Calculated properties

We ran GW (G0W0@PBE) on trigonal GaInN2 [P3m1, no. 156] and found that its calculated Eg^dir is 0.786 eV. In experiments on In0.5Ga0.5N (alloy, wurtzite, P63mc), the band gap is 1.75 eV (film, 295 K, optical absorption). When cubic BST 50/50 [Fm-3m, no. 225] (ε = +3% along [111], all other strain components zero) is calculated with HSE06, the calculated Eg^dir is 3.165 eV. Experimentally, BaSrTi2O6 (alloy, Pm-3m) has a smallest direct gap of 3.96 eV (film, optical transmittance).